Calculated properties

## monoclinic Cd₂MgAsClI₂ (Pm, no. 6)
r2SCAN meta-GGA results
lattice constant a: 7.414 Å
lattice constant b: 4.411 Å
lattice constant c: 7.451 Å
density: 4.180 g/cm³
mean distance to the nearest neighbour: 2.622 Å
β of the conventional cell: 91.44 °

## Zn3S2Se (P3m1), +3% biaxial strain in the (0001) plane
PBE0@PBE results
calculated smallest direct gap: 3.333 eV

## triclinic In₆N₂P₂SbAs (P1, no. 1)
DFT (PBEsol) results
bulk modulus: 72 GPa

## Mo3Ir (Pm-3n)
vdW-DF-C09 results
calculated band gap: 0.00 eV
lab value: band gap 0 eV (a metal, no gap)

## tetragonal Ag₂MgSiTe₄ (I4̄, no. 82)
DFT (PBEsol) results
elastic Debye temperature: 175.0 K

## monoclinic PbSrBa₂Te₄ (P2/m, no. 10)
vdW-DF-cx results
formation energy: -1.53 eV per atom

## chalcopyrite copper aluminium ditelluride, -1.5% isotropic strain within the (100) plane
HSE06 hybrid DFT results
volume: 27.3 Å³ per atom

## trigonal ZnBa₂F₆ (P3̄m1, no. 164)
N12 results
mean electronic relative permittivity: 2.555
long-wavelength refractive index (mean over directions): 1.598
birefringence (extraordinary less ordinary index): -0.002